DFT results

Compound & Symmetry & Case & Method & Remark & Result & lab value \\
\hline
jeppeite (K2Ti6O13) & - & on the r2SCAN structure & LC-ωPBE & - & calculated band gap 9.93 eV & band gap 3.5 eV (powder) \\
K2NiF4-type Sr2RuO4 & - & - & optB86b-vdW & - & calculated band gap 0.00 eV & - \\
Ni2P & P-62m & - & rVV10 & - & volume 11.4 Å³/atom & volume 11.17 Å³/atom (diffraction) \\
plattnerite (PbO2) & - & - & r²SCAN & - & cohesive energy 3.76 eV per atom & cohesive energy 232 kcal/mol \\
tetragonal spinel LiZnNbO4 & P4_322, no. 95 & - & HSE06 & - & static dielectric constant 16.3 & static permittivity 14.6 (powder, microwave resonance at 8.7 GHz) \\
mullite-type BiMn2O5 & - & - & r2SCAN+U & - & lattice constant a 7.562 Å; lattice constant b 8.555 Å; lattice constant c 5.785 Å & a = 7.54, b = 8.534, c = 5.766 Å (diffraction, on the paper's own axes) \\
NaH3Se2O6 & P2_1/c, no. 14 & on the r2SCAN structure & B3LYP & - & calculated band gap 6.15 eV & optical gap 4.95 eV (α, single crystal, 293 K, optical absorption edge) \\
A15 V3Si & - & - & PBEsol & - & formation energy -0.51 eV/atom & formation enthalpy -163.3 kJ/mol, or -0.4231 eV/atom (powder, 298.15 K, fluorine bomb combustion calorimetry) \\
L12 ZrRh3 & Pm-3m & - & rev-vdW-DF2 & - & formation energy -0.71 eV/atom & - \\
K3SmGa3B12S12I & P6_322, no. 182 & - & r2SCANh & 4f levels left out & calculated least direct gap 3.39 eV & optical gap 2.35 eV (diffuse reflectance) \\
Li2B4O7 & I4_1cd, no. 110 & - & RPBE & it relaxed far from the starting structure & bulk modulus 42 GPa & - \\
Cs2HgSn3S8 & P2_12_12_1, no. 19 & - & PBE0 & - & lattice constant a 7.833 Å; lattice constant b 13.408 Å; lattice constant c 18.103 Å & a = 7.667, b = 12.341, c = 17.901 Å (293 K, diffraction, on the paper's own axes) \\
FeSi-type MnSi & - & - & vdW-DF-cx & - & net magnetic moment 0.47 μB/atom & saturation moment per atom 0.2 μB (B20, spontaneous moment per Mn; helimagnetic in zero field) \\
parascandolaite (KMgF3) & - & - & r2SCAN+D3 & - & static dielectric constant 6.0 & static permittivity 5.98 \\
fluorite CdF2 & - & - & PBE & - & calculated least direct gap 3.47 eV & smallest direct gap 8.4 eV \\
CdI2-type TiCl2 & - & - & PBE+D3 & in its own antiferromagnetic order & net magnetic moment 0.00 μB/atom & - \\
Th2S3 & Pnma, no. 62 & - & r2SCANh & - & calculated band gap 0.00 eV & - \\
hcp Ho & - & - & PBEsol & - & lattice constant a 3.530 Å; lattice constant c 5.490 Å & a = 3.577, c = 5.619 Å (hexagonal) \\
GdAg2 & I4/mmm & - & rev-vdW-DF2 & - & formation energy -0.31 eV/atom & - \\
Cs2SO4 & Pnma & - & r2SCAN+D3 & - & formation energy -2.09 eV/atom & formation enthalpy -1443 kJ/mol (298 K) \\
Ag2PdO2 & Immm, no. 71 & on the r2SCAN structure & r2SCAN0 & - & calculated least direct gap 3.25 eV & - \\
CsCl-type TiOs & - & - & optB88-vdW & - & lattice constant a 3.091 Å & a = 3.077 Å (B2) \\
TiMn2 & P63/mmc & - & HSEsol & in its own antiferromagnetic order & net magnetic moment 0.00 μB/atom & - \\
FeB-type YNi & Pnma, no. 62 & - & r²SCAN & - & cohesive energy 4.76 eV per atom & - \\